Simulation summary

| crystal | space group | system | method | cell volume per atom [Å^3/atom] | expt. |
|---|---|---|---|---|---|
| wurtzite zinc telluride | - | - | r2SCAN meta-GGA | 28.6 | volume = 27.59 Å³/atom (diffraction) |
| Os2N | #194 | - | HSE06 hybrid DFT | 11.1 | - |
| V4WRu | #65 | (001) in-plane biaxial strain of -3% | HSEsol | 12.7 | - |
| ordered Ta2.5Nb0.5Si | #115 | - | r2SCAN meta-GGA | 16.6 | - |